DFT results

At the LDA level, Ru3PtNiAl5 (P4mm) (remark: doubtful: it includes the strain energy of another functional's geometry) shows an enthalpy of formation of -0.8 eV/atom.
At the r²SCAN level, Fe3CoN4 (P-43m) shows a DOS within ~0.2 eV of E_F of 0.430 states/eV per atom.
At the HSE06 level, BaSrTiS4 (I4mm) (constrained to the BaSrZrS4 lattice) shows a mean distance to the closest neighbouring atom of 2.644 angstrom and an average nearest-neighbor distance at the 6-coordinate Ti site of 2.462 angstrom.
According to PET-OMAD-S (machine-learned potential), TiVGe2 (Pmm2) ((100)-plane biaxial strain: +3%) has an E_strained − E_unstrained of 17.66 meV per atom and a half-trace of the in-plane stress tensor (compression negative) of 6.912 GPa.
At the PBEsol level, PtRuCu2Al6 (P3m1) shows a cell volume per atom of 15 Å³ per atom.
According to HSE06, Lu3FeO6 (Cmc21) has an optical absorption threshold at 10 per micron of 4.851 eV, an optical reflectivity at a wavelength of 589 nm of 11.17 %, a refractive index at a wavelength of 589 nm of 2.004, an extinction coefficient k at 589 nm of 0.000, a refractive index at a wavelength of 193 nm of 2.174 and an extinction coefficient k at 193 nm of 0.495.
At the r²SCAN level, ordered K0.5Rb0.5CdRuCl6 (C2) shows an enthalpy of formation of -1.3 eV/atom.
According to MACE-MPA-0 (machine-learned potential), RbNbO3 (rubidium niobate) (R3m) (constrained to the KNbO3 lattice) has a modulus of rigidity (Hill average) of 38.34 GPa, a Hill-averaged Young's modulus of 103.7 GPa, an elastic constant C11 of 215.6 GPa, an elastic constant C12 of 82.22 GPa, an elastic constant C13 of 57.32 GPa and an elastic constant C33 of 228.9 GPa.
At the r²SCAN level, PtAgF6 (R-3) (uniaxial ε_[1-100] = +3%, ε_⊥ = 0) shows a DOS within ~0.2 eV of E_F of 1.024 states/eV per atom, an E_strained − E_unstrained of 0.649 meV per atom and a σ (uniaxial, tension positive) of 1.171 GPa.
At the vdW-DF2 level, KCoAu3C6N6 (P312) (remark: doubtful: the run may have ended in a false, metastable or unconverged electronic or spin state) shows a cell volume per atom of 19 Å³ per atom. When KCoAu3C6N6 (P312) is measured, the volume is 18.54 Å³/atom (diffraction).
At the r²SCAN level, RhRu6Pt (P-6m2) shows a density of 13.69 g/cm³, a mean distance to the closest neighbouring atom of 2.658 angstrom, a lattice parameter a of 5.430 angstrom, a unit cell dimension c of 4.297 angstrom and an average nearest-neighbor distance at the 12-coordinate Ru site of 2.687 angstrom.
According to HISS+SOC, AgGaSeTe (R3m) has a calculated band-gap energy of 0.0 eV.